First-principles data

Compound; Space group; Case; Method; Remark; Result; observed
tetragonal Tl₂HgSnSe₄; I4̄2m; -; r2SCAN+rVV10; -; "rigidity modulus 15 GPa; Young's modulus 38 GPa"; -
monoclinic ordered CuGaTe₁.₅S₀.₅; C2; -; r²SCAN; -; "density ρ 5.68 g/cc; E_compound − E_competing phases 30 meV atom⁻¹; cohesion energy 3.31 eV per atom"; -
orthorhombic CdInPSe; Pmn2₁; temperature: 300; Boltzmann equation in the hybrid HSE06; -; "HSE06-BTE ⟨κl⟩ at 300 K 9.23 W/mK; min. principal κL (300 K, BTE, HSE06) 7.65 W/mK; ratio of largest to smallest principal lattice thermal conductivity at 300 K from the phonon Boltzmann equation at the HSE06 level 1.41; phonon ⟨Γ/ω⟩ at 300 K (HSE06, BTE) 1.27 %; ratio of coherences' conductivity κC to total lattice thermal conductivity at 300 K (Boltzmann equation, HSE06) 0.60 %"; -
rhombohedral KZn₂(BO₃)F₂ (0001); R32; another cut of the same face; r²SCAN; may be polar; γ_surf 1.07 J/m²; -
triclinic Nd(C₄H₁₀O₄)Cl₃·6H₂O; P1̄; -; BSE on r2SCAN; -; "O K-edge linear dichroism 3.59 Mb; E_CBM − E_peak for the first O K-edge XANES peak (BSE) 2.6 eV"; -
rhombohedral RhTi₃S₆; R3̄; -; r2SCAN, with independent particles; -; "Im(ñ) of the film at 193 nm 1.78; thin-film refractive index (n) at λ = 193 nm 1.60"; -
orthorhombic W₂Si; Fddd; -; optB86b-vdW; -; ΔEf -0.13 eV per atom; -
orthorhombic Tm₃Pd₄Ge₄; Immm; -; r²SCAN; -; "intermediate-to-maximum principal plasma frequency ratio 0.84; solar absorption efficiency of a flat surface 52 %; daylight transmittance at a film thickness of 10 nm 28 %; −Re(ε)/Im(ε) at a wavelength of 633 nm 0.00; power reflection coefficient at 633 nm 45 %; reflectance contrast between polarisations at 633 nm 4 points"; -
Zn3SeS2; Cc; -; r2SCANh; -; volume per atom 20.6 A^3/atom; -
trigonal MnCr₂O₈; P3̄; -; r2SCAN+U; -; ΔEf -1.58 eV per atom; -
orthorhombic Ca₂ZnO₃; Cmc2₁; -; DD-RSH-CAM with spin-orbit coupling; -; calculated bandgap energy 5.79 eV; -
monoclinic Ba₂CaSn₂N₂ (101̄); P2₁/m; -; r²SCAN; -; γ_surf 0.53 J/m²; -
orthorhombic Ba₄BiInO₈; Cmmm; -; HSE; -; calculated bandgap energy 2.83 eV; -
orthorhombic BaPd; Cmcm; -; r²SCAN; -; "mean imaginary relative permittivity ε″ due to interband transitions in the 800–2500 nm range 23.4; spectrally averaged (700–1350 nm) volume-normalised absorption of a small nanosphere in water 7.2 μm² per μm³; spectrally averaged (400–700 nm) volume-normalised absorption of a small nanosphere in water 17.9 μm² per μm³"; -
luzonite Ga₀.₇₅Al₀.₂₅As; P4̄3m; -; HSE; -; calculated bandgap energy 1.61 eV; Ga0.75Al0.25As (alloy, F-43m): band gap = 1.81 eV (film, 300 K, direct, reflectivity)
monoclinic Li₃Ag₆In; P2₁/m; -; r²SCAN; -; bulk modulus B 63 GPa; -
tetragonal ordered MgSe₀.₅S₀.₅; P4̄m2; -; r²SCAN; -; "lattice thermal conductivity along the a axis at 300 K from the Boltzmann transport equation with r2SCAN 22.08 W/mK; lattice thermal conductivity along the b axis at 300 K (BTE, r2SCAN) 22.08 W/mK; c-axis κ_lat at 300 K from first-principles Boltzmann transport (r²SCAN) 17.15 W/mK; phonon MFP at 50% of cumulative κL at 300 K from the Boltzmann transport equation with r2SCAN 100.9 nm; Tr(κL)/3 of the isotopically pure material at 300 K (BTE, r2SCAN functional) 21.88 W/mK; four-phonon scattering fraction for heat-carrying modes at 300 K from the Boltzmann transport equation with r2SCAN 10.3 %"; -
monoclinic BiSc₃Se₂; C2/c; -; r²SCAN; -; magnetization M 0.00 μB/atom; -
triclinic ordered Ba₂GeTe₂.₅Se₁.₅; P1; -; r2SCAN+rVV10; -; volume per atom 35.0 A^3/atom; -
rhombohedral Ho₄Ir₃; R3̄m; -; r2SCAN+D4; -; ΔEf -0.94 eV per atom; -
dolomite-type SrSn(BO3)2; R-3; -; HSE; -; "κph(300 K) along a from HSE06 Boltzmann transport calculations 8.93 W/mK; κ_lat along the b axis at 300 K from the phonon Boltzmann equation in HSE06 8.93 W/mK; lattice thermal cond. κ_latt ∥ c (T = 300 K, HSE06, Boltzmann eq.) 5.39 W/mK; HSE06 BTE mean free path Λ50 at 50% thermal conductivity accumulation at 300 K 43.6 nm; average lattice thermal conductivity without isotope scattering at 300 K from the Boltzmann transport equation using HSE06 7.86 W/mK; four-phonon scattering fraction for heat-carrying phonons at 300 K (BTE, HSE06) 6.7 %"; -
chalcopyrite CuGaTe2; I-42d; -; r²SCAN; -; ε_elec from r2SCAN 11.53; electronic permittivity = 8 (chalcopyrite, from refractive index squared)
NaCl-type SnTe; -; -; r2SCAN with the gap of HSE06, with independent particles; -; "Im(ñ) of the film at 193 nm 1.56; thin-film refractive index (n) at λ = 193 nm 1.46"; -
Pd3AgBi; P21/m; -; Meep, on r2SCAN+rVV10; -; "dense-line contrast of the mask 96.1 %; best focus (BF) difference between two pitches on the photomask 8.1 nm"; -
y-Y₂Si₂O₇; -; -; r²SCAN; -; "lattice thermal conductivity along the a axis at 300 K from the Boltzmann transport equation with r2SCAN 7.11 W/mK; lattice thermal conductivity along the b axis at 300 K (BTE, r2SCAN) 8.05 W/mK; c-axis κ_lat at 300 K from first-principles Boltzmann transport (r²SCAN) 7.22 W/mK; phonon MFP at 50% of cumulative κL at 300 K from the Boltzmann transport equation with r2SCAN 53.9 nm; Tr(κL)/3 of the isotopically pure material at 300 K (BTE, r2SCAN functional) 7.45 W/mK; four-phonon scattering fraction for heat-carrying modes at 300 K from the Boltzmann transport equation with r2SCAN 3.5 %"; Y2Si2O7 (C2/m): thermal conductivity = 6.3 W/(m K) (polycrystal, 295 K, steady-state thermoreflectance)
monoclinic Bi₃SbSe₆ (102̄); P2₁/m; -; r2SCAN+rVV10; -; γ_surf 0.24 J/m²; -
orthorhombic BaSiN₂; Cmce; -; G0W0 from r2SCAN (with r2SCAN's spin-orbit coupling added); -; "calculated lowest direct energy gap at the G0W0 level including spin–orbit interaction 4.78 eV; calculated direct QP gap minus fundamental QP gap (G_0W_0, SOC included) 0.14 eV"; -
cubic ZrNb₂W; Fm3̄m; -; r²SCAN; -; "density ρ 10.51 g/cc; E_compound − E_competing phases 138 meV atom⁻¹; cohesion energy 6.54 eV per atom; density of states at the Fermi energy 1.41 per eV per atom"; -
cubic TiRu₃C; Pm3̄m; -; r²SCAN; -; ΔEf -0.25 eV per atom; -
KLaS2; R-3m; -; r2SCAN+rVV10; -; "density ρ 3.51 g/cc; E_compound − E_competing phases -108 meV atom⁻¹; cohesion energy 5.03 eV per atom"; -
orthorhombic Ti₃N₂ (150); Immm; -; r²SCAN; -; WF 3.11 eV; -
monoclinic LaP₇; P2₁/c; -; HSE; -; calculated bandgap energy 1.42 eV; -